Calculated properties

compound	symmetry	system	measured	theory	calculated band gap [eV]
In2AlN3	P-3m1	+1.6% biaxial strain in the (0001) plane	-	HSEsol	1.93
Cd3Mg3Se5Te	P3m1	-	-	r²SCAN+SOC	1.17
HfTiN2O	I4mm	+1.6% biaxial strain in the (110) plane	-	HSE12	2.46
BiInSe3	P21/m	-	BiInSe3 (alloy, R-3m): band gap 0.85 eV (film, optical)	HSE	1.28